## Li3Zr2Ir4Te12 in P2/m, No. 10, scheme: MBD-FI, parts: layers
HSE06 without dispersion (on r2SCAN+D4's structures) results
HSE06 exfoliation energy without dispersion correction: 11.3 meV Å⁻²

## La2EuO2 in I4/mmm, No. 139
r2SCAN results
crystal density: 4.98 g/cc
atomisation energy per atom: 5.57 eV/atom
DOS at the Fermi level: 0.507 per eV per atom

## Ti6ReOs4Bi in P4/mmm, No. 123
r2SCAN results
formation energy: -0.56 eV/atom

## Th5Bi3 in P63/mcm, (21-31) surface
r2SCAN+rVV10 results
work function φ: 3.41 eV

## FeN in F-43m, No. 216
r2SCAN results
atomic volume: 10.9 Å³/atom
experiment: volume 9.99 Å³/atom (diffraction)

## ordered Ba0.5Ca5.5Si2Se5 in P2_1/m, No. 11
r2SCAN results
magnetization M: 0.00 μB/atom

## TeO3 in Fd-3m, No. 227
the study of doping limits (r2SCAN, against HSE06's band edges) results
p-type doping limit above the VBM: 0.81 eV
n-type Fermi-level limit below E_C: -2.99 eV

## CdSe2O5 in Pbcn, No. 60
r2SCAN+rVV10 results
formation energy: -1.01 eV/atom
experiment: CdSe2O5 (phase not stated): formation enthalpy -828 kJ/mol (298 K)

## orthorhombic Ba2SiO4, (001) slab
r2SCAN results
semilocal ionization energy: 4.33 eV
semilocal electron affinity χ = E_vac − E_C: -1.07 eV

## Na9Ni5Sn5O19 in P1, No. 1
r2SCAN+U results
magnetization M: 0.00 μB/atom

## LiNbO2 in P63/mmc
r2SCAN results
crystal density: 5.75 g/cc
energy relative to the most stable decomposition products: -116 meV/atom
atomisation energy per atom: 6.03 eV/atom

## Zr5CuSn3 in P6_3/mcm, No. 193
r2SCAN results
B_0: 118 GPa